| compound | symmetry | system | measured | method | remark | result |
|---|---|---|---|---|---|---|
| PbPd2O3 | No. 65 | - | - | SCAN | - | density of electronic states g(E) within roughly 0.2 eV on either side of the Fermi level 0.469 states/eV per atom |
| PTaC2 | No. 160 | - | - | PBE+D3(BJ) | - | density of electronic states g(E) within roughly 0.2 eV on either side of the Fermi level 0.724 states/eV per atom; average Fermi velocity 2.480 10⁵ m/s |
| Li2AgSn | Fm-3m | - | volume 17.68 Å³/atom (diffraction) | rVV10 | - | V/N 17.8 Å³ per atom |
| ordered ZnS0.8Se0.2 | No. 160 | under uniaxial strain of -0.5% in the [1-100] direction | - | PBEsol | - | V/N 19.8 Å³ per atom |
| AlGa5Se6 | - | 2D form, both in-plane lattice constants changed by -0.75% | - | PET-MAD-S 1.6+D3(BJ) (machine-learned potential) | without LO-TO splitting | ω_max(Γ) 392 1/cm |
| In4AlGa3N7Sb | No. 6 | - | - | LDA | - | density of electronic states g(E) within roughly 0.4 eV on either side of the Fermi level 0.077 states/eV per atom |
| HfPtS2Se2 | No. 6 | under uniaxial strain of -3% in the [010] direction | - | PBE+D3(BJ) | without LO-TO splitting | ω_max(Γ) 338 1/cm |
| Cu3Au-type NbIr3 | - | - | volume 14.72 Å³/atom (diffraction) | r²SCAN | - | V/N 14.9 Å³ per atom |
| ordered Sr0.5Ca0.5S | No. 123 | - | - | PBEsol+D3 | - | K0 58 GPa |
| TaVS5 | No. 65 | - | - | PBEsol | - | density of electronic states g(E) within roughly 0.4 eV on either side of the Fermi level 0.579 states/eV per atom |
| ScYSi2O7 | C2 | - | - | PBE | - | D_calc 3.654 g cm⁻³; average nearest-neighbor distance 1.741 angstrom; cell length a 6.750 angstrom; b-axis lattice constant 8.776 angstrom; lattice parameter c 4.735 angstrom; β (conventional cell) 101.9 ° |
| MgAgCd2 | Fm-3m | - | - | PBE | - | wavenumber of the lowest-lying optical phonon at the Brillouin zone centre (negative if imaginary) 92.05 1/cm |
| magnesium tin nitride | No. 160 | - | - | PBEsol | - | G_VRH 55.68 GPa; isotropic Young's modulus in the Voigt–Reuss–Hill (VRH) scheme 145.0 GPa; C11 228.5 GPa; C12 86.69 GPa; C13 60.33 GPa; C33 230.7 GPa |
| Ba2ZrPbO6 | No. 123 | +2% strain along the [001] axis, no transverse cell relaxation | - | PBEsol | - | CBM effective mass 0.19 m0 |
| wurtzite aluminum nitride | - | (11-20) in-plane biaxial strain of +0.8% | unstrained AlN (P63mc): volume 10.43 Å³/atom (diffraction) | PBEsol | - | V/N 10.6 Å³ per atom |
| AuCuO | Cmme | - | - | revPBE | - | calculated smallest direct gap 0.201 eV |